Calculated properties

Task: estimate the r2SCAN meta-GGA result for rankinite (Ca3Si2O7) (300 K).
Answer: κ_L,a 1.8 W/m·K, κ_L along b 1.7 W/m·K and lattice part of the thermal conductivity along c 1.7 W/m·K

Experimentally, AlN (P63mc) has a thermal conductivity of 2.85 W/(cm K) (2H).
Task: estimate the r2SCAN meta-GGA result for wurtzite AlN [#186] (300 K).
Answer: κ_ph 340 W/m·K, isotopically pure lattice thermal conductivity 340 W/m·K, lattice thermal conductivity including grain-boundary scattering (100 nm grains) 100 W/m·K, lattice component of thermal diffusivity 140 mm²/s, constant-volume heat capacity 2.39 MJ/(m³ K) and anharmonic phonon linewidth as a percentage of phonon frequency (weighted by heat capacity) 0.19

Task: estimate the r²SCAN+rVV10 result for CuHg2GaTe4 [I-42m] (at 300 K).
Answer: κ_L,a 1.6 W/m·K, κ_L along b 1.6 W/m·K and lattice part of the thermal conductivity along c 0.98 W/m·K

Task: estimate the r2SCAN meta-GGA result for Ni2Si [#62] (600 K) (remark: metallic, and in good metals electrons carry most of the heat; by r2SCAN, their part is 40 W/(m K) at 300 K; the lattice part leaves out scattering by electrons, so may be too high).
Answer: κ_ph 2.3 W/m·K, isotopically pure lattice thermal conductivity 2.4 W/m·K, lattice thermal conductivity including grain-boundary scattering (100 nm grains) 2.1 W/m·K, lattice component of thermal diffusivity 0.62 mm²/s, constant-volume heat capacity 3.76 MJ/(m³ K) and anharmonic phonon linewidth as a percentage of phonon frequency (weighted by heat capacity) 5.2

Q: What does r²SCAN+rVV10 give for GeP [#166] (300 K)?
A: The κ_L,a is 64 W/m·K, the κ_L along b is 64 W/m·K and the lattice part of the thermal conductivity along c is 8.1 W/m·K.

Task: estimate the r²SCAN+rVV10 result for Cd2Sn2SbP3 [C2] (at 300 K).
Answer: κ_ph 8.4 W/m·K, isotopically pure lattice thermal conductivity 8.6 W/m·K, lattice thermal conductivity including grain-boundary scattering (100 nm grains) 3.3 W/m·K, lattice component of thermal diffusivity 6.0 mm²/s, constant-volume heat capacity 1.41 MJ/(m³ K) and anharmonic phonon linewidth as a percentage of phonon frequency (weighted by heat capacity) 0.83

Q: What does r²SCAN+rVV10 give for InScTe3 [#36] (600 K)?
A: The κ_ph is 1.2 W/m·K, the isotopically pure lattice thermal conductivity is 1.2 W/m·K, the lattice thermal conductivity including grain-boundary scattering (100 nm grains) is 0.89 W/m·K, the lattice component of thermal diffusivity is 0.97 mm²/s, the constant-volume heat capacity is 1.24 MJ/(m³ K) and the anharmonic phonon linewidth as a percentage of phonon frequency (weighted by heat capacity) is 4.1.

Measurements on Sb2S3 (Pnma) find a thermal conductivity of 1.3 W/(m K) (300 K).
Q: What does r²SCAN+rVV10 give for Sb2S3 [P21/c] (at 300 K)?
A: The κ_L,a is 1.9 W/m·K, the κ_L along b is 0.76 W/m·K and the lattice part of the thermal conductivity along c is 2.8 W/m·K.

Q: What does r²SCAN+rVV10 give for AgGaGeSe4 [I-4] (at 600 K)?
A: The κ_L,a is 0.95 W/m·K, the κ_L along b is 0.95 W/m·K and the lattice part of the thermal conductivity along c is 1.0 W/m·K.

Q: What does r2SCAN meta-GGA give for Cu2O3 [#43] (600 K)?
A: The κ_ph is 12 W/m·K, the isotopically pure lattice thermal conductivity is 12 W/m·K, the lattice thermal conductivity including grain-boundary scattering (100 nm grains) is 8.0 W/m·K, the lattice component of thermal diffusivity is 3.1 mm²/s, the constant-volume heat capacity is 3.88 MJ/(m³ K) and the anharmonic phonon linewidth as a percentage of phonon frequency (weighted by heat capacity) is 1.4.

As measured, W2GdKO8 (C2/c) has a thermal conductivity of 3.8 W/(m K) (undoped).
Q: What does r2SCAN meta-GGA give for α-W2GdKO8 (300 K)?
A: The κ_L,a is 2.2 W/m·K, the κ_L along b is 2.0 W/m·K and the lattice part of the thermal conductivity along c is 2.9 W/m·K.

Q: What does r2SCAN meta-GGA give for SmPS4 [#142] (300 K)?
A: The κ_ph is 2.0 W/m·K, the isotopically pure lattice thermal conductivity is 2.0 W/m·K, the lattice thermal conductivity including grain-boundary scattering (100 nm grains) is 1.2 W/m·K, the lattice component of thermal diffusivity is 1.3 mm²/s, the constant-volume heat capacity is 1.51 MJ/(m³ K) and the anharmonic phonon linewidth as a percentage of phonon frequency (weighted by heat capacity) is 2.7.